{"compound": "orthorhombic intermetallic Ba3LaBi2", "space_group": "Immm", "method": "PBEsol", "wavenumber of the lowest-lying optical phonon at the Brillouin zone centre (negative if imaginary) [cm^-1]": 35.29}
{"compound": "orthorhombic LAO", "space_group": "Imma", "system": "-1% uniaxial strain along [001]", "experiment": "unstrained LaAlO3 (Pm-3m): volume = 11.08 Å³/atom (diffraction)", "method": "PBEsol", "cell volume per atom [Å³ per atom]": 11}
{"compound": "tetragonal GeBi2Te4", "space_group": "I-4m2", "experiment": "GeBi2Te4 (R-3m): formation enthalpy = -149.8 kJ/mol (298 K, EMF)", "method": "PBE", "formation energy per atom [eV/atom]": -0.1}
{"compound": "orthorhombic Pb2SnSeTe2", "space_group": "Imm2", "method": "r2SCAN", "unit-cell parameter a [Å]": 4.490, "b [Å]": 6.369, "lattice parameter c [Å]": 13.62, "density [g/cc]": 7.396, "⟨d_NN⟩ [Å]": 3.080, "min. Sn–1NN distance [Å]": 3.093}
{"compound": "rhombohedral magnesium cadmium tin oxide MgCdSn2O6", "space_group": "R3", "method": "PBE", "orientationally averaged effective hole mass (harmonic average) [m_e]": 2.226}
{"compound": "Ba3AlAs3", "space_group": "Cmce", "system": "+1.5% biaxial strain in the (001) plane", "experiment": "unstrained Ba3AlAs3 (Cmce): volume = 32.33 Å³/atom (200 K, diffraction)", "method": "PBEsol", "cell volume per atom [Å³ per atom]": 32}
{"compound": "ScGe2SbTe5", "space_group": "P3m1", "system": "+0.75% biaxial strain in the (0001) plane", "method": "GLLB-SC", "orientationally averaged effective hole mass (harmonic average) [m_e]": 0.136}
{"compound": "orthorhombic lead hafnium titanium oxide Pb2HfTiO6", "space_group": "Pmm2", "system": "+0.5% biaxial strain in the (100) plane", "method": "PBEsol", "cell volume per atom [Å³ per atom]": 13}
{"compound": "orthorhombic niobium(V) oxide", "space_group": "Cmmm", "experiment": "Nb2O5 (phase not stated): formation enthalpy = -1905 kJ/mol (298 K)", "method": "SevenNet-0 (machine-learned potential)", "formation energy per atom [eV/atom]": -2.6}
{"compound": "PbSrF4", "space_group": "R-3m", "method": "optB88-vdW", "bulk elastic modulus [GPa]": 79}
{"compound": "rhombohedral ScBN2", "space_group": "R3", "system": "on the lattice of AlBN2", "method": "vdW-DF-cx", "calculated lowest direct bandgap [eV]": 0.406}
{"compound": "tetragonal zirconium silicate", "space_group": "P4/mmm", "experiment": "ZrSiO4 (I41/amd): formation enthalpy = -2024 kJ/mol (298 K, NIST-JANAF thermochemical tables)", "method": "PBEsol", "formation energy per atom [eV/atom]": -2.4}
{"compound": "orthorhombic ordered Zr0.25Ti0.75Si2", "space_group": "Amm2", "method": "r2SCAN", "unit-cell parameter a [Å]": 7.176, "b [Å]": 3.574, "lattice parameter c [Å]": 13.89, "density [g/cc]": 4.282, "⟨d_NN⟩ [Å]": 2.503, "min. Si–1NN distance [Å]": 2.359}
{"compound": "rhombohedral manganese cobalt gallium germanide Mn2Co4GaGe", "space_group": "R-3m", "method": "LDA", "density of states within about 0.2 eV of the Fermi energy [states/eV per atom]": 0.432, "spin polarisation in the vicinity of the Fermi level [%]": 77.89, "maximum spin magnetic moment on a single atom [Bohr magnetons]": 3.074}
{"compound": "tetragonal yttrium scandium aluminum nitride YSc2AlN4", "space_group": "I4/mmm", "method": "r2SCAN", "density [g/cc]": 4.681, "⟨d_NN⟩ [Å]": 2.142, "unit-cell parameter a [Å]": 4.596, "lattice parameter c [Å]": 8.795, "mean distance between the aluminum site and the 6 closest atoms [Å]": 2.203}
{"compound": "orthorhombic magnesium zinc sulfide MgZn2S3", "space_group": "Imm2", "method": "LDA", "formation energy per atom [eV/atom]": -1.1}